Simulation summary

Formula & Symmetry & System & Functional & Remark & Result & expt. \\
\hline
rhodplumsite (Rh3Pb2S2) & - & (0001) plane strained biaxially by +1.6% & DFT (r2SCAN) & - & cell volume per atom 19.4 Å³/atom & - \\
MgIr2N6 & Cmmm, No. 65 & constrained to the MgIr2O6 lattice & DFT (r2SCAN) & - & mean NN distance 1.890 Å; avg. NN distance at the N site (3 neighbors) 1.995 Å & - \\
MnIr3O8 & R-3m, No. 166 & uniaxial strain ε = -1% along [11-20] & hybrid DFT (HSE06) & doubtful: the cells may be in different spin or electronic states, so their differences needn't come from the stated change & largest local magnetic moment (spin contribution) 3.265 μB & - \\
CsCaSbCl6 & P312 & +1% biaxial strain in the (0001) plane, other dimensions held & hybrid DFT (HSE06) & - & calculated min. direct gap 4.467 eV; median of the energy distribution of optical transitions 9.086 eV; elastic strain energy 0.621 meV per atom; average in-plane stress (σxx + σyy)/2 (tensile > 0) 0.378 GPa & - \\
cubic SrSnO3 & Pm-3m & +3% biaxial strain in the (111) plane & SG4 & - & cell volume per atom 14.0 Å³/atom & unstrained SrSnO3 (Pnma): volume 13.07 Å³/atom (diffraction) \\
α-NiMoO4 & - & - & BLYP & - & largest local magnetic moment (spin contribution) 1.533 μB & ordered moment 1.62 μB (for Ni, 1.5 K, neutron powder diffraction) \\
Ge3Sc2Se2Te4 & R3m, No. 160 & - & hybrid DFT (HSE06) & doubtful: it includes the strain energy of another functional's geometry & E_f -0.67 eV/atom & - \\
Na2Nb2Se3Te & P3m1 & - & WC & - & direction-averaged hole mass mh (harmonic mean) 0.775 m_e & - \\
Fe6In2SnPb3 & Imm2 & at 9 GPa & r2SCAN+rVV10 & not the ground state & cell volume per atom 17.5 Å³/atom & - \\
Mo2SnGe & R3m, No. 160 & - & vdW-DF3-opt2 & - & calculated energy gap 0.00 eV & - \\
Mg4CuGa & I422, No. 97 & (110) plane strained biaxially by +1.6% & DFT (r2SCAN) & - & cell volume per atom 19.2 Å³/atom & - \\
C6H8N2Te2 & P2_1/c, No. 14 & at a pressure of 4.5 GPa & r2SCAN+D3(BJ)-ATM & - & cell volume per atom 10.1 Å³/atom & - \\
VRuCo2 & P4/mmm & - & hybrid DFT (HSE06) & - & density of states within about 0.2 eV of the Fermi energy 0.509 states/eV per atom; mean Fermi speed 5.544 10⁵ m/s & - \\
CsKPdSi2 & P3m1, No. 156 & constrained to the CsRbPdSi2 lattice & HSE12 & doubtful & direction-averaged hole mass mh (harmonic mean) 0.550 m_e & - \\
KAuS2 & Cmcm & - & DFT (PBEsol) & - & effective mass of electrons 0.54 m_e & - \\
KHF2 & R-3m, No. 166 & - & DFT (PBEsol) & - & bulk modulus K 24 GPa & KHF2 (I4/mcm): bulk modulus 25.1 GPa (powder) \\
RbYBiH & R3m, No. 160 & constrained to the RbInBiH lattice & DFT (r2SCAN) & - & bulk modulus K 28 GPa & - \\
Ir2Ag3Cu2 & C2/m, No. 12 & - & DFT-LDA & doubtful: it includes the strain energy of another functional's geometry & E_f 0.36 eV/atom & - \\
TlTaF8 & Amm2, No. 38 & - & hybrid DFT (HSE06) & - & calculated energy gap 3.25 eV & - \\
BaSn2O3 & C2/c, No. 15 & at a pressure of 1 GPa & hybrid DFT (HSE06) & - & calculated energy gap 1.70 eV & - \\
RbPbBr3 & R-3c, No. 167 & - & DFT (r2SCAN) & - & cell volume per atom 39.4 Å³/atom & - \\
Ba2Cu2AsSbF2 & P4mm & +2.4% biaxial strain in the (001) plane & DFT (r2SCAN) & - & density of states within about 0.2 eV of the Fermi energy 0.344 states/eV per atom; average in-plane stress (σxx + σyy)/2 (tensile > 0) 1.726 GPa & - \\
1T-PtTe2 & - & - & HSE06+D3(BJ) & - & calculated energy gap 0.00 eV & PtTe2 (1T monolayer, P-3m1): band gap 0.51 eV (monolayer, film, scanning tunneling spectroscopy) \\
SrBiSeS & R3m, No. 160 & - & DFT (r2SCAN) & - & density ρ 5.961 g cm⁻³; mean NN distance 3.022 Å; unit-cell parameter a 4.570 Å; c-axis lattice parameter 18.84 Å; avg. NN distance at the Sr site (6 neighbors) 3.131 Å & - \\